Formula & Symmetry & System & Theory & Remark & Result & measured \\
\hline
hexagonal Ti$_{2}$Si & #194 & (11$\bar{2}$0) surface, thickness t = 8.8 Å & DFT-LDA & doubtful: it includes the strain energy of another functional's geometry & γ$_{surf}$ 2.2 J/m2 & - \\
monoclinic potassium cyanamide & #12 & - & DFT (r2SCAN) & - & length of lattice vector a 5.781 angstrom; b 5.687 angstrom; c lattice constant 5.743 angstrom & a = 5.762, b = 5.669, c = 5.756 Å (X-ray diffraction, on the paper's own axes) \\